## FeB-type TiSi (space group Pnma), (100) surface, 16.3 Å film
rev-vdW-DF2 results
density of states within about 0.2 eV of the Fermi energy: 0.538 states/eV per atom

## ordered Sn0.75Ge0.25O (space group I4mm)
DFT-LDA results
remark: doubtful: it includes the strain energy of another functional's geometry
energy relative to the composition-weighted average of SnO and GeO in their P4/nmm forms: 6.142 meV/atom

## Mo4S4SeTe3 (space group P3m1), neutral S monovacancy (site 1 of 4), 36-atom cell, from the pure elements
r2SCAN+D3(BJ) results
energy of formation: 3.67 eV

## In2NP (space group R3m), neutral P monovacancy, 28-atom cell, from the pure elements
DFT (PBEsol) results
energy of formation: 0.30 eV

## PbBaGe2O6 (space group P4/mmm), Al substituting for Ge, 25% Al
DFT (PBEsol) results
a-axis length: 5.471 Å
length of lattice vector c: 3.879 Å
doped-site bond distance d_avg, averaged over the 6 nearest neighbours: 1.963 Å
relative variation of the volume per atom: -0.657 %

## AlIn2As3 (space group Cc)
DFT (PBE) results
a-axis length: 7.376 Å
unit-cell parameter b: 12.79 Å
length of lattice vector c: 7.372 Å
calculated density: 4.871 g/cc
average nearest-neighbour interatomic distance: 2.546 Å
lattice parameter β (conventional cell): 109.3 deg

## α-ThSi2-type strontium disilicide(1 0 0) surface, 6.6 Å film
DFT (r2SCAN) results
remark: doubtful
density of states within about 0.2 eV of the Fermi energy: 0.419 states/eV per atom

## B2NP(11-20) surface (space group P3m1), 4.3 Å film
HSE06@PBE results
calculated E_g (direct): 1.631 eV

## silicon carbide(11-20) surface (space group P-6m2), 10.8 Å film
DFT (PBEsol) results
electron affinity χ: 4.45 eV
experimental value: SiC (phase not stated): electron affinity = 4 eV

## SnPb3O4 (space group Pm), 2D sheet, 1 layer
PET-MAD-S 1.6+D3(BJ) (machine-learned potential) results
cleavage energy: 0.45 J/m2

## ordered Mg0.8Zn0.2O(1 1 0) surface (space group I4/mmm), 6.3 Å film
DFT (PBEsol) results
electron affinity χ: 2.35 eV

## Ga2PN (space group P-4m2)
PET-OMAD-S (machine-learned potential) results
average volume per atom: 15.4 Å3/atom

## In2SbGa6Al3P12 (space group C2)
PET-OMAD-S (machine-learned potential) results
formation energy from the elements: -0.30 eV/atom

## ordered W0.5Mo0.5O3 (space group P4cc)
DFT-LDA results
average volume per atom: 12.9 Å3/atom

## Ti2Ni2GeSi (space group P21/m)
PET-OMat-S (machine-learned potential) results
K_0: 160 GPa

## LaFe2Ge2 (space group I4/mmm)
DFT-LDA results
calculated band gap E_g: 0.00 eV
experimental value: band gap = 0 eV (a metal, no gap)

## NbTaAsP(0 1 0) surface (space group Imm2), 6.8 Å film
DFT (PBEsol) results
density of states within about 0.2 eV of the Fermi energy: 0.641 states/eV per atom

## Na6CdCl8 (space group Fm-3m)
PBEsol+D3(BJ) results
modulus of rigidity (Hill average): 14.78 GPa
VRH Young's modulus: 37.19 GPa
stiffness matrix element C11: 58.53 GPa
stiffness matrix element C12: 9.24 GPa
stiffness matrix element C44: 10.36 GPa
Hill-averaged Poisson ratio: 0.259

## W3Nb(0 1 0) surface (space group Cmmm), 6.7 Å film
revPBE results
remark: doubtful: it includes the strain energy of another functional's geometry
γ_surf: 2.93 J/m2

## InAlO3 (space group R3c)
PBEsol+D3 results
formation energy from the elements: -2.38 eV/atom

## ordered Ge1.5Si1.5N4 (space group R3), In substituting for Ge, 1 in 6
DFT-LDA results
remark: doubtful
net magnetic moment of the simulation cell (spin only): 0.948 μB
highest spin moment of any atom: 0.182 μB

## Cu3InO2 (space group R-3m), P substituting for O, 1 in 8
DFT (PBEsol) results
density of states within about 0.4 eV of the Fermi energy: 0.148 states/eV per atom

## Ga2AlNP2 (space group Cm)
DFT (PBE) results
polycrystalline P-wave velocity: 6.720 km s⁻¹
S-wave velocity of the polycrystalline material: 3.902 km s⁻¹
Debye temperature (elastic): 498.5 K

## Ge2As2Te5 (space group P-3m1)
PBEsol0 results
remark: doubtful: the k-points may have missed a band edge, or a crossing of bands
calculated widest band gap in the vicinity of the Fermi level: 1.148 eV
calculated HOMO-LUMO energy gap ΔE_HL: 1.148 eV